cubic CdTe
functional: HSE
calculated E$_g$: 1.56 eV
lab value: band gap = 1.44 eV

mullite-type Bi$_2$Fe$_4$O$_9$
functional: r2SCAN+U
phonon mean free path at 50% cumulative lattice thermal conductivity at 300 K (BTE, r2SCAN+U): 58.4 nm
four-phonon scattering fraction for heat-carrying modes at 300 K from the Boltzmann transport equation with r2SCAN+U: 15.1 %
proportion of r2SCAN+U κ$_{lat}$ remaining with grain-boundary scattering in 50 nm grains at 300 K: 57 %

Ba$_2$SrY$_2$Cu$_2$PtO$_{10}$ (C2/m)
functional: r2SCAN+U
remark: without scattering by spins
κ$_L$ along a at 300 K (BTE, r2SCAN+U): 3.71 W/mK
lattice thermal conductivity along the b axis at 300 K (BTE, r2SCAN+U): 4.40 W/mK
c-axis lattice thermal conductivity at 300 K from the Boltzmann transport equation with r2SCAN+U: 3.80 W/mK
largest principal value of the r2SCAN+U BTE lattice thermal conductivity tensor at 300 K: 4.40 W/mK
average lattice thermal conductivity of the isotopically pure crystal at 300 K (BTE, r2SCAN+U): 3.87 W/mK

NbVP (Pnma), (101) surface plane
functional: r²SCAN
E$_{surf}$: 2.30 J m-2